First-principles data

Ta8Nb2B5 [C2/m] was studied in SevenNet-0 (machine-learned potential) (remark: without LO-TO splitting), where its highest Γ-point phonon frequency equals 558 cm^-1.
Within HSE06@PBE, a 2D slab of AgBiP2Se6 (+1.5% biaxial strain in its plane) is found to have an E_vac − E_VBM of 6.30 eV.
F2H2InLi [No. 160] (at 8 GPa) was studied in AM05, where its computed minimum direct energy gap equals 2.659 eV.
MnFeGa [P63/mmc] was studied in MACE-MPA-0 (machine-learned potential) (remark: without LO-TO splitting), where its highest Γ-point phonon frequency equals 267 cm^-1.
Within PBE+U, As4Mn3O16Sn [No. 6] is found to have a heat of formation of -1.81 eV per atom.
layered perovskite strontium orthotitanate (+0.75% biaxial strain in the (100) plane) was studied in PBEsol (remark: without LO-TO splitting), where its highest Γ-point phonon frequency equals 552 cm^-1. As measured, unstrained Sr2TiO4 (I4/mmm) has a highest zone-centre phonon of 578 cm⁻¹ (powder, Raman).
Within PBE, Au2CdGePt2 [No. 187] (at 3 GPa) is found to have a lattice parameter a of 4.595 Å, a unit-cell edge length c of 5.590 Å, a calculated density of 15.75 g/cc, a ⟨d_NN⟩ of 2.699 Å, a minimum first-shell coordination distance d_min of Cd of 2.653 Å and a longest Cd bond length in the first coordination shell of 2.998 Å.
TaTiW2 [No. 164] (+1% uniaxial strain along [11-20]) was studied in PBEsol, where its lattice parameter a equals 4.497 Å, its unit-cell edge length c equals 10.99 Å, its calculated density equals 15.33 g/cc, its ⟨d_NN⟩ equals 2.702 Å, its minimum first-shell coordination distance d_min of Ta equals 2.696 Å and its longest Ta bond length in the first coordination shell equals 3.188 Å.
Within LDA, Sr3Hf2ZrO9 [P4/mmm] is found to have a computed band-gap energy of 3.40 eV.
Within AM05, Au3Cd [No. 221] (at 12 GPa) is found to have an average DOS within approximately ±0.2 eV of the Fermi level of 0.295 states/eV per atom.
cubic strontium titanate (-1% uniaxial strain along [001]) was studied in AM05, where its strain energy equals 1.133 meV atom⁻¹ and its uniaxial stress (tension positive) equals -3.087 GPa.
Within r²SCAN+rVV10, Hf2S3Te5W2 [No. 6] (remark: doubtful: it includes the strain energy of another functional's geometry) is found to have a heat of formation of -0.62 eV per atom.
O6PbSnSr2 [No. 225] was studied in SevenNet-l3i5 (machine-learned potential), where its heat of formation equals -1.88 eV per atom.
Fe2PtNi9 [P4/mmm] was studied in r²SCAN, where its magnetic moment per atom equals 1.08 μB per atom.
Within PBEsol0, Al3As2P [No. 156] is found to have a computed minimum direct energy gap of 3.475 eV.
Within PBE, AuCs [Pm-3m] is found to have an atomic volume of 42.1 Å³/atom. Experiment gives it a volume of 38.71 Å³/atom (diffraction).
BiSb3S2Te4 [R3m] was studied in PBE+D3(BJ) (remark: without LO-TO splitting), where its highest Γ-point phonon frequency equals 225 cm^-1.
As7Ga6In [No. 160] (at 6 GPa) was studied in MACE-MPA-0 (machine-learned potential), where its atomic volume equals 22.6 Å³/atom.
PbSrF2I2 [R-3m] was studied in PBEsol, where its heat of formation equals -2.23 eV per atom.
NiAs-type platinum monobismuthide (at 1.5 GPa) was studied in rev-vdW-DF2, where its average DOS within approximately ±0.2 eV of the Fermi level equals 0.479 states/eV per atom and its Fermi-surface average of v_F equals 8.774 10⁵ m/s.
Within MACE-MPA-0 (machine-learned potential), MnTe2Zn [No. 187] is found to have a heat of formation of -0.18 eV per atom.
Al2GaIn3N6 [No. 156] was studied in PBEsol, where its lattice parameter a equals 3.324 Å, its unit-cell edge length c equals 16.39 Å, its calculated density equals 5.845 g/cc, its ⟨d_NN⟩ equals 1.977 Å, its minimum first-shell coordination distance d_min of Ga equals 1.922 Å and its longest Ga bond length in the first coordination shell equals 2.012 Å.
Within PBEsol, hafnium titanate [No. 18] (remark: doubtful) is found to have an effective mass of electrons of 3.71 mₑ.
HfSnSe2Te2 [Pm] (-2.4% biaxial strain in the (100) plane) was studied in r²SCAN+D3(BJ), where its average DOS within approximately ±0.2 eV of the Fermi level equals 0.163 states/eV per atom, its strain energy equals 12.30 meV atom⁻¹ and its mean in-plane stress (negative in compression) equals -2.855 GPa.